crystal & space group & case & functional & remark & result & measured \\
\hline
SrMg & Pm-3m, #221 & - & PBE & - & cell length a 4.184 angstrom; calculated density 2.537 g/cc; average nearest-neighbor distance 3.624 angstrom; minimum first-shell coordination distance d_min of Sr 3.624 angstrom; maximum distance from Sr to its first-shell neighbors 3.624 angstrom & - \\
NaAlSi & P4/nmm, #129 & biaxial ε∥ = +1%, (110) plane & PBE & - & cell length a 4.139 angstrom; c-axis lattice parameter 7.422 angstrom; calculated density 2.039 g/cc; average nearest-neighbor distance 2.761 angstrom; minimum first-shell coordination distance d_min of Si 2.579 angstrom; maximum distance from Si to its first-shell neighbors 2.579 angstrom & unstrained NaAlSi (anti-PbFCl type, P4/nmm): a = 4.122, c = 7.363 Å (single crystal, single-crystal XRD) \\
YSc2InN4 & R-3m, #166 & - & r2SCAN & - & cell length a 3.299 angstrom; c-axis lattice parameter 31.97 angstrom; calculated density 5.781 g/cc; average nearest-neighbor distance 2.302 angstrom & - \\
HfTiN & Pmn2_1, #31 & - & PBE & - & cell length a 3.149 angstrom; b-axis length 5.207 angstrom; c-axis lattice parameter 5.115 angstrom; calculated density 9.518 g/cc; average nearest-neighbor distance 2.145 angstrom; minimum first-shell coordination distance d_min of Hf 2.224 angstrom & - \\
Ti2Nb5 & C2/m, #12 & biaxial ε∥ = +1%, (001) plane & PBE & - & cell length a 19.19 angstrom; b-axis length 4.679 angstrom; c-axis lattice parameter 2.825 angstrom; calculated density 7.375 g/cc; average nearest-neighbor distance 2.820 angstrom; minimum first-shell coordination distance d_min of Nb 2.809 angstrom & - \\
alpha-manganese telluride & P6_3/mmc, #194 & - & PBE & - & cell length a 4.087 angstrom; c-axis lattice parameter 6.405 angstrom; calculated density 6.542 g/cc; average nearest-neighbor distance 2.852 angstrom; minimum first-shell coordination distance d_min of Te 2.852 angstrom; maximum distance from Te to its first-shell neighbors 2.852 angstrom & a = 4.132, c = 6.712 Å (NiAs type), density 6 g/cm³ (hexagonal, 298 K) \\
ordered NiGe0.5Si0.5 & Pmm2, #25 & - & PBEsol & - & cell length a 3.161 angstrom; b-axis length 3.213 angstrom; c-axis lattice parameter 4.754 angstrom; calculated density 7.502 g/cc; average nearest-neighbor distance 2.343 angstrom; minimum first-shell coordination distance d_min of Ni 2.312 angstrom & - \\
PbCaTi2O6 & P4/mmm & - & r2SCAN & - & cell length a 5.517 angstrom; c-axis lattice parameter 3.897 angstrom; calculated density 6.145 g/cc; average nearest-neighbor distance 2.109 angstrom & - \\
Ge2V2Te5 & P-3m1, #164 & P-3m1 chemical order, 29% hetero-pairs & rVV10 & - & cell length a 4.124 angstrom; c-axis lattice parameter 16.61 angstrom; calculated density 6.008 g/cc; average nearest-neighbor distance 2.867 angstrom & - \\
Pt3Zn3GaSn & Amm2 & - & PBE & - & cell length a 4.283 angstrom; b-axis length 7.272 angstrom; c-axis lattice parameter 8.336 angstrom; calculated density 12.41 g/cc; average nearest-neighbor distance 2.647 angstrom & - \\
PrAu2Cd & Fm-3m, #225 & - & PBEsol & not the ground state & cell length a 6.983 angstrom; calculated density 12.62 g/cc; average nearest-neighbor distance 3.024 angstrom; minimum first-shell coordination distance d_min of Au 3.024 angstrom; maximum distance from Au to its first-shell neighbors 3.024 angstrom & - \\
InLi3Se2 & Cmme, #67 & - & PBEsol & - & cell length a 7.372 angstrom; b-axis length 9.569 angstrom; c-axis lattice parameter 10.00 angstrom; calculated density 2.763 g/cc; average nearest-neighbor distance 2.490 angstrom; minimum first-shell coordination distance d_min of Li 2.413 angstrom & - \\
spinel LiTi2S4 & - & - & PBEsol & - & cell length a 10.02 angstrom; calculated density 3.047 g/cc; average nearest-neighbor distance 2.339 angstrom & - \\
anti-Ruddlesden–Popper Ca4Bi2O & - & - & PBEsol & - & cell length a 4.699 angstrom; c-axis lattice parameter 16.36 angstrom; calculated density 5.463 g/cc; average nearest-neighbor distance 2.686 angstrom; minimum first-shell coordination distance d_min of Bi 3.213 angstrom; maximum distance from Bi to its first-shell neighbors 3.342 angstrom & a = 4.719 Å \\
MnFeNiO4 & Imma, #74 & - & PBEsol & - & cell length a 5.824 angstrom; b-axis length 5.825 angstrom; c-axis lattice parameter 8.132 angstrom; calculated density 5.622 g/cc; average nearest-neighbor distance 1.909 angstrom; minimum first-shell coordination distance d_min of Fe 1.878 angstrom & - \\
WMoSSe3 & P3m1, #156 & - & rev-vdW-DF2 & - & cell length a 3.267 angstrom; c-axis lattice parameter 12.89 angstrom; calculated density 7.647 g/cc; average nearest-neighbor distance 2.500 angstrom; minimum first-shell coordination distance d_min of S 2.430 angstrom; maximum distance from S to its first-shell neighbors 2.430 angstrom & - \\
AgCuIn & Cm & +2% biaxial strain in the (001) plane & PBEsol & - & cell length a 13.71 angstrom; b-axis length 4.557 angstrom; c-axis lattice parameter 7.798 angstrom; calculated density 9.608 g/cc; average nearest-neighbor distance 2.682 angstrom; minimum first-shell coordination distance d_min of Cu 2.602 angstrom & - \\
palladium silicide & P6_3/mmc, #194 & - & PBE & - & cell length a 4.191 angstrom; c-axis lattice parameter 5.691 angstrom; calculated density 9.242 g/cc; average nearest-neighbor distance 2.549 angstrom & Pd2Si (Fe2P type, P-62m): density 9.589 g/cm³ (X-ray density) \\
Sn3GeTe3Se & R3m & - & PBEsol & - & cell length a 8.655 angstrom; c-axis lattice parameter 10.85 angstrom; calculated density 6.305 g/cc; average nearest-neighbor distance 2.848 angstrom; minimum first-shell coordination distance d_min of Sn 2.848 angstrom; maximum distance from Sn to its first-shell neighbors 3.326 angstrom & - \\
SC16 gallium arsenide & - & - & PBEsol & - & cell length a 6.930 angstrom; calculated density 5.774 g/cc; average nearest-neighbor distance 2.427 angstrom & GaAs (zincblende, F-43m): density 5.316 g/cm³ (300 K) \\
GaScAl2O6 & R3 & -2% biaxial strain in the (0001) plane & PBEsol & - & cell length a 4.879 angstrom; c-axis lattice parameter 13.44 angstrom; calculated density 4.758 g/cc; average nearest-neighbor distance 1.879 angstrom; minimum first-shell coordination distance d_min of Al 1.848 angstrom; maximum distance from Al to its first-shell neighbors 1.963 angstrom & - \\
IrPt2NiSi4 & Pm, #6 & biaxial ε∥ = +0.75%, (100) plane & PBE & - & cell length a 5.409 angstrom; b-axis length 3.563 angstrom; c-axis lattice parameter 6.038 angstrom; calculated density 10.75 g/cc; average nearest-neighbor distance 2.402 angstrom; minimum first-shell coordination distance d_min of Si 2.371 angstrom & - \\
Si2P2O & Cmc2_1, #36 & biaxial ε∥ = -1%, (001) plane & PBE & - & cell length a 10.00 angstrom; b-axis length 6.304 angstrom; c-axis lattice parameter 5.922 angstrom; calculated density 2.386 g/cc; average nearest-neighbor distance 1.899 angstrom; minimum first-shell coordination distance d_min of O 1.683 angstrom & - \\
TaIrSi2 & Pmn2_1, #31 & biaxial ε∥ = +1.5%, (001) plane & PBE & - & cell length a 4.188 angstrom; b-axis length 5.686 angstrom; c-axis lattice parameter 4.961 angstrom; calculated density 12.07 g/cc; average nearest-neighbor distance 2.521 angstrom; minimum first-shell coordination distance d_min of Si 2.477 angstrom & - \\
ordered ZnS0.75Se0.25 & P3m1, #156 & pressurized to 4.5 GPa & PBEsol & - & cell length a 3.766 angstrom; c-axis lattice parameter 12.36 angstrom; calculated density 4.778 g/cc; average nearest-neighbor distance 2.294 angstrom; minimum first-shell coordination distance d_min of S 2.274 angstrom; maximum distance from S to its first-shell neighbors 2.296 angstrom & - \\
In4Ga2NSb5 & P3m1, #156 & - & PBEsol & - & cell length a 4.336 angstrom; c-axis lattice parameter 21.52 angstrom; calculated density 5.789 g/cc; average nearest-neighbor distance 2.566 angstrom & - \\
CrNbS4 & P-6m2, #187 & pressurized to 4 GPa & rVV10 & doubtful & cell length a 3.201 angstrom; c-axis lattice parameter 11.62 angstrom; calculated density 4.400 g/cc; average nearest-neighbor distance 2.399 angstrom; minimum first-shell coordination distance d_min of Nb 2.460 angstrom; maximum distance from Nb to its first-shell neighbors 2.460 angstrom & - \\
β-quartz germanium dioxide & - & - & PBE & - & cell length a 5.425 angstrom; c-axis lattice parameter 5.942 angstrom; calculated density 3.441 g/cc; average nearest-neighbor distance 1.750 angstrom; shortest distance between germanium and a neighbouring atom 1.750 angstrom & GeO2 (phase not stated): density 4.25 g/cm³ \\
MgNb2O6 & P42/mnm & - & PBEsol & - & cell length a 4.723 angstrom; c-axis lattice parameter 9.150 angstrom; calculated density 4.981 g/cc; average nearest-neighbor distance 1.986 angstrom; minimum first-shell coordination distance d_min of Nb 1.970 angstrom; maximum distance from Nb to its first-shell neighbors 1.990 angstrom & MgNb2O6 (magnocolumbite, Pbcn): density 4.99 g/cm³ \\
ZrTaW4N6 & P3m1 & +0.5% biaxial strain in the (0001) plane & PBEsol & - & cell length a 2.937 angstrom; c-axis lattice parameter 16.69 angstrom; calculated density 14.54 g/cc; average nearest-neighbor distance 2.159 angstrom; minimum first-shell coordination distance d_min of Ta 2.199 angstrom; maximum distance from Ta to its first-shell neighbors 2.204 angstrom & - \\
LiLaPbP2 & Pmmm, #47 & +0.75% uniaxial deformation along [100] & PBE & - & cell length a 4.111 angstrom; b-axis length 4.164 angstrom; c-axis lattice parameter 6.511 angstrom; calculated density 6.183 g/cc; average nearest-neighbor distance 2.706 angstrom; minimum first-shell coordination distance d_min of La 3.138 angstrom & - \\
ordered In0.75Al0.25P & Cm, #8 & -0.8% uniaxial deformation along [001] & r2SCAN & - & cell length a 13.61 angstrom; b-axis length 4.105 angstrom; c-axis lattice parameter 7.039 angstrom; calculated density 4.250 g/cc; average nearest-neighbor distance 2.455 angstrom; minimum first-shell coordination distance d_min of Al 2.365 angstrom & - \\